At the DFT (PBEsol) level, As substituting for Te (3-fold site) in a sheet of GeIn2Te4 (1 in 16) (remark: doubtful) shows an E_vac − E_F of 5.1 eV. According to DFT (PBEsol), a (1 1 0)-oriented surface of tetragonal Fe3MnNiPt (P4mm) (5.4 Å film) has an E_vac − E_F of 4.8 eV. According to r2SCAN meta-GGA, the (100) surface of β-SrSi2 (I41/amd) (6.6 Å film) has an E_vac − E_F of 3.4 eV. At the DFT (PBE) level, a (11-20)-oriented surface of hexagonal AlCu (P-6m2) (5.5 Å film) shows an E_vac − E_F of 4.0 eV. At the DFT-LDA level, a sheet of SnSiS2Te2 (Pm) (3 layers) (remark: doubtful) shows an E_vac − E_F of 5.4 eV. According to vdW-DF, the (010) surface of CdAl2SnSb4 (Cm) (6.7 Å film) has an E_vac − E_F of 4.8 eV. At the DFT-LDA level, the (010) surface of InSe (Pnnm) (22.2 Å film) shows an E_vac − E_F of 4.4 eV. When InSe (R3m) is measured, the work function is 4.5 eV ((001) face, XPS secondary-electron cutoff). At the rev-vdW-DF2 level, a (0 1 0)-oriented surface of orthorhombic Mo2W (Fmmm) (11.1 Å film) shows an E_vac − E_F of 4.8 eV. According to DFT (PBE), a (1 0 0)-oriented surface of orthorhombic AsNbPTa (Imm2) (10.0 Å film) has an E_vac − E_F of 4.7 eV. At the WC level, a (10-10)-oriented surface of rhombohedral CuZn (R-3m) (4.5 Å film) shows an E_vac − E_F of 4.3 eV. According to DFT (PBE), a (1 0 0)-oriented surface of orthorhombic GaPt2Sb (Pmn21) (7.6 Å film) has an E_vac − E_F of 4.6 eV. According to DFT (PBE), the (110) surface of cubic BAs (F-43m) (5.1 Å film) has an E_vac − E_F of 5.5 eV. According to PBE+D3, a (0 1 0)-oriented surface of orthorhombic AsGaIn2N2 (Imm2) (7.5 Å film) has an E_vac − E_F of 4.1 eV. According to r2SCAN meta-GGA, Ga_Pt (next to 3 S and 3 Se) in a sheet of Pt4S4Se3Te (25% Ga) (remark: doubtful) has an E_vac − E_F of 6.5 eV. According to WC, a (0 1 0)-oriented surface of orthorhombic N5Nb3Ta2 (Amm2) (7.4 Å film) has an E_vac − E_F of 4.2 eV. According to DFT-LDA, a (11-20)-oriented surface of trigonal CMoTi (P3m1) (6.0 Å film) has an E_vac − E_F of 3.8 eV. At the r2SCAN meta-GGA level, a (0 0 1)-oriented surface of B20 RuSi (4.7 Å film) shows an E_vac − E_F of 4.6 eV. At the DFT (PBE) level, a (100) surface slab of GePt2Si (about 8 Å thick ({110} on the underlying tetragonal axes), with Ti for the outermost Ge) shows an E_vac − E_F of 4.6 eV. At the DFT (PBE) level, a (1 0 0)-oriented surface of tetragonal O2PtRb3 (P42/mnm) (6.5 Å film) shows an E_vac − E_F of 2.1 eV. At the DFT (PBE) level, the (111) surface of W (Im-3m) (3.6 Å film) shows an E_vac − E_F of 4.2 eV. In the lab, it shows a work function of 4.39 eV (single crystal, (111) face, Smith data set). According to DFT (PBEsol), a (0 0 1)-oriented surface of ε-FeSi-type NiSi (6.7 Å film) has an E_vac − E_F of 4.7 eV. When NiSi (Pnma) is measured, the work function is 4.84 eV (approximate value). At the DFT (PBEsol) level, a neutral Se vacancy in a sheet of NbSe2 (36-atom cell) shows an E_vac − E_F of 5.4 eV. At the r2SCAN+rVV10 level, a (1 0 0)-oriented surface of orthorhombic TiW2 (Fmmm) (7.9 Å film) shows an E_vac − E_F of 4.1 eV. According to DFT (PBE), the (0001) surface of NbCo3 (P63/mmc) (6.2 Å film) has an E_vac − E_F of 4.9 eV.